Calculations on a (221)-oriented L12 Co3Ta surface with DFT (r2SCAN) yield a work function of 4.59 eV. Calculations on the Hf-Cu-Sn compound Hf5CuSn3 in P63/mcm, #193 with DFT-PBEsol yield a shear modulus of 71 GPa and a Young's modulus of 180 GPa. Calculations on scandium indium sulfide (ScIn3S6) in R3, #146 with a photovoltaic cell's simulation (drift-diffusion, with HSE06's gap and AMSET on r²SCAN's bands) yield a cell efficiency under the lamp of 4.18 %, a fill factor under the lamp of 81 %, a short-circuit current per watt under the lamp of 41 mA/W and an open-circuit voltage under the lamp of 1.26 V. With r²SCAN+rVV10, we obtain for a (102)-oriented surface of diselenium diiodide (Se2I2) in Aea2, #41 a surface energy of 0.20 J/m². With DFT (r2SCAN), we obtain for a (111)-oriented surface of Mn-Ga compound MnGa2 in P4/mmm, #123 a work function of 4.49 eV. Calculations on the (01-18) surface of Dy3Ir7B2 in R-3m with DFT (r2SCAN) yield a surface energy of 2.06 J/m². Calculations on grattarolaite (Fe3O7P) in R3m, #160 with PBEsol+DMFT at 600 K yield a magnetic ions' share of the states at the poorer edge of the gap by DMFT, taken as 0 if there is no gap or a wide band sets it of 43 %. With hybrid DFT (HSE06), we obtain for BaGe7P12 in R-3, #148 a theoretical band gap of 1.62 eV. As measured, BaGe7P12 (R-3) has a band gap of 1.6 eV (powder, diffuse reflectance). Calculations on zirconium nickel oxide (Zr3NiO) in Cmcm, #63 with the RPA on the bulk modulus (on r²SCAN's orbitals) yield a bulk modulus by the RPA of 163 GPa. Calculations on barium magnesium oxide (BaMg2O3) in P-3m1, #164 with DFT (r2SCAN) yield an energy of formation of -2.57 eV per atom. With DFT-PBEsol, we obtain for the Ti-Co-Cu compound Ti3Co4Cu in R-3m, #166 a bulk modulus of 205 GPa. With DFT (r2SCAN), we obtain for calcite-type scandium borate in R-3c, #167 a net moment of 0.00 μB per atom. With DFT (r2SCAN), we obtain for Ti6SiN4 in P63/mmc, #194 a volume of 11.3 Å³ per atom. With DFT (r2SCAN), we obtain for Cu2CoO4 in C2/m an energy of formation of -0.77 eV per atom. Calculations on orthorhombic terbium manganite with r²SCAN+U yield a density of 7.60 g/cm³ and an energy above competing phases of -37 meV/atom. With G0W0@r²SCAN (with r²SCAN's spin-orbit coupling added), we obtain for gallium aluminum nitride (GaAl2N3) in Cm, #8 a theoretical least direct gap by G0W0 with spin-orbit coupling of 5.23 eV and a theoretical excess of the least direct gap over the band gap by G0W0 with spin-orbit coupling of 0.00 eV. With DFT (r2SCAN), we obtain for tetragonal Ruddlesden-Popper Hf2Sr3O7 a net moment of 0.00 μB per atom. With hybrid DFT (HSE06), we obtain for CuGeAsSe in R3m, #160 a theoretical band gap of 0.00 eV. Calculations on BaMg4Si3 in P4/mmm with DFT (r2SCAN) yield an energy of formation of -0.33 eV per atom. With the RPA on the bulk modulus (on r²SCAN's orbitals), we obtain for titanium iridium oxide (Ti3IrO) in Cmcm, #63 a bulk modulus by the RPA of 202 GPa. Calculations on silver indium aluminum selenide (Ag2InAlSe4) in I-4, #82 with HSE06+D3 yield a theoretical band gap of 1.70 eV. With r²SCAN+rVV10, we obtain for rubidium potassium gold phosphide (RbK2Au3P2) in R-3m, #166 an energy of formation of -0.56 eV per atom. Calculations on bismuth scandium sulfide (BiSc6S4) in Cmcm, #63 with DFT (r2SCAN) yield a density of 4.65 g/cm³, an energy above competing phases of 18 meV/atom, a cohesive energy of 5.17 eV/atom and a states at Fermi level of 0.52 per eV per atom. With the RPA on the spins' coupling (on r²SCAN+U's orbitals), we obtain for MgCoAs2O7 in P21/c (remark: too small to rank the orders) a lead of parallel spins by the RPA of -1 meV per magnetic atom. Calculations on lithium beryllium antimonide (LiBeSb) in P63mc, #186 with DFT (r2SCAN) yield a bulk modulus of 58 GPa. With r²SCAN+U+rVV10, we obtain for Co-struvite (NH4CoPO4·6H2O) (remark: not an altermagnet) a spin polarisation of a current along its best direction of 0.00 %, a largest altermagnetic splitting of 0.00 eV and a mean altermagnetic splitting of 0.000 eV. With r²SCAN+DMFT at 600 K with J = 0.95 eV and a fixed double counting, we obtain for the Ti-Fe-Al compound Ti2Fe4Al3 in R-3m, #166 (j: 0.95, double counting: fixed, bands: r2scan, kelvin: 600) a magnetic ions' share of the states at the poorer edge of the gap by DMFT, taken as 0 if there is no gap or a wide band sets it of 0.00 %. Calculations on thorium nickel silicide (Th3NiSi2) in Pnma, #62 with DFT (r2SCAN) (remark: the magnetic order is undecided) yield a largest atomic moment of 0.08 μB, a magnetisation of 0.03 T and a size of the spin polarisation at Fermi level of 5 %. With DFT (r2SCAN), we obtain for RbAlF4 in P4/mbm an energy of formation of -3.65 eV per atom. Calculations on Cr5B2P in I4/mcm, #140 with DFT-PBEsol yield a volume of 9.6 Å³ per atom. Calculations on the (100) surface of LaV3O9 in C2221 with DFT (r2SCAN) yield an ionization potential of 8.49 eV. With DFT (r2SCAN), we obtain for barium gadolinium zinc germanide (BaGdZn2Ge2) in P63/mmc, #194 a density of 6.59 g/cm³, an energy above competing phases of 8 meV/atom, a cohesive energy of 3.45 eV/atom and a states at Fermi level of 0.24 per eV per atom.